Computed values

Task: estimate the RPBE result for WVSe4 in P21/c (spins ferromagnetic).
Answer: magnetic moment 0.22 μ_B/atom

Q: What does PBE give for MnFePtNi9 in P4mm (+1.2% shear strain between [110] and [001])?
A: The magnetic moment is 1.00 μ_B/atom.

Q: What does PBE+U give for Sr3InNiO6 in R-3c?
A: The magnetic moment is 0.09 μ_B/atom.

Task: estimate the PBEsol result for CaY2FeO6 in R-3.
Answer: magnetic moment 0.20 μ_B/atom

Q: What does PBE give for NaCoZr2F11 in C2/m?
A: The magnetic moment is 0.20 μ_B/atom.

Task: estimate the PBE result for In2HfMnSi2 in P-3m1.
Answer: magnetic moment 0.50 μ_B/atom

Task: estimate the PBE result for CoAg2Al5 in P-3m1.
Answer: magnetic moment 0.08 μ_B/atom

Q: What does r2SCAN give for KNiTiO4 in Pnma?
A: The magnetic moment is 0.00 μ_B/atom.

Task: estimate the PBE+U result for Cs2Sc2Co2O7 in C2/m.
Answer: magnetic moment 0.00 μ_B/atom

Q: What does optB88-vdW give for Li2NiAlO4 in C2/m?
A: The magnetic moment is 0.12 μ_B/atom.

Task: estimate the PBE result for FeCo2 in P-3m1.
Answer: magnetic moment 1.91 μ_B/atom

Q: What does rev-vdW-DF2 give for RuAsBr in P-6m2 (on the lattice of MoAsBr)?
A: The magnetic moment is 0.45 μ_B/atom.

Task: estimate the rev-vdW-DF2 result for Co2PF in R3m.
Answer: magnetic moment 0.50 μ_B/atom

Q: What does LDA give for Cu2CdSnO4 in P-3m1?
A: The magnetic moment is 0.00 μ_B/atom.

Task: estimate the PBE result for Mn2PtPd in Pmmm (+3.6% uniaxial strain along [100]).
Answer: magnetic moment 0.00 μ_B/atom

Q: What does PBE+U give for Ba3Mo2MnO9 in P63/mmc?
A: The magnetic moment is 0.33 μ_B/atom.

Q: What does PBEsol give for B20 MnSi in P213?
A: The magnetic moment is 0.45 μ_B/atom.
As measured, it has a saturation moment per atom of 0.2 μB (cubic B20, single crystal, SQUID magnetometry).

Q: What does PBEsol give for CoRhAs in P-62m (at 6 GPa)?
A: The magnetic moment is 0.37 μ_B/atom.

Task: estimate the rev-vdW-DF2 result for Mo3VS7Se in P3m1 (-1.5% biaxial strain in the (0001) plane, other dimensions held).
Answer: magnetic moment 0.05 μ_B/atom

Task: estimate the PBE+U result for Rb2K4Fe2O5 in C2/m.
Answer: magnetic moment 0.00 μ_B/atom

Task: estimate the r2SCAN result for CeNi5 in P6/mmm (at 12 GPa, started as Cccm).
Answer: magnetic moment 0.16 μ_B/atom

Q: What does PBE give for NiAs-type CrSb (+2% uniaxial strain along [11-20])?
A: The magnetic moment is 1.42 μ_B/atom.

Task: estimate the PW91 result for CrTiCN in P4/mmm (-3% uniaxial strain along [100]) (remark: not the ground state).
Answer: magnetic moment 0.50 μ_B/atom

Q: What does r2SCAN give for Ni2Tc2O7 in I41/amd?
A: The magnetic moment is 0.00 μ_B/atom.

Q: What does WC give for CoZnTe2 in P-4m2 (on the lattice of MnZnTe2)?
A: The magnetic moment is 0.00 μ_B/atom.

Task: estimate the PBEsol result for KCoF3 in P4/mmm (+1.6% uniaxial strain along [110]).
Answer: magnetic moment 0.00 μ_B/atom

Task: estimate the PBE result for kesterite-type Cu2NiSnS4.
Answer: magnetic moment 0.13 μ_B/atom

Task: estimate the LDA result for SbVSe4 in P-6m2 (+2% biaxial strain in the (11-20) plane).
Answer: magnetic moment 0.15 μ_B/atom

Task: estimate the PBE result for Y2FeAlO6 in P4/mmm (on the lattice of La2FeAlO6) (remark: doubtful).
Answer: magnetic moment 0.23 μ_B/atom

Q: What does r2SCAN give for a sheet of CrNbSe4?
A: The magnetic moment is 0.45 μ_B/atom.

Task: estimate the PBEsol result for ScCo4Si in P-6m2 (-1.2% biaxial strain in the (0001) plane).
Answer: magnetic moment 0.65 μ_B/atom

Task: estimate the PBE result for CuCoPtNi in Pmmm.
Answer: magnetic moment 0.71 μ_B/atom